Crystal  Symmetry  Theory  Volume per atom [Å³ per atom]  observed
Mg4CuAg3Sb4  I-4m2  r2SCAN meta-GGA  21.7  -
Hg3FeO6  P-1, No. 2  r2SCAN meta-GGA  14.9  -
YBiSe2  R-3m, No. 166  r2SCAN+rVV10  30.8  -
ReMn3Al5Si3  P4mm, No. 99  r2SCAN meta-GGA  12.9  -
monoclinic NaSbS2  -  r2SCAN+rVV10  23.6  NaSbS2 (P-1): volume = 23.95 Å³/atom (diffraction)
MoTcB4  Pmmn  r2SCAN meta-GGA  9.2  -
Sc2OsC2  Pnma, No. 62  r2SCAN+rVV10  13.5  -
Li2GeS3  Cmc2_1, No. 36  r2SCAN meta-GGA  20.4  -
CaAlSi4  R-3m, No. 166  r2SCAN meta-GGA  20.9  -
Nd2Zn5Ge3  P4mm  r2SCAN meta-GGA  18.8  -
NaOCN  R3m, No. 160  rev-vdW-DF2  14.1  volume = 13.93 Å³/atom (diffraction)
B2AsP  I-42d, No. 122  HSEsol  12.3  -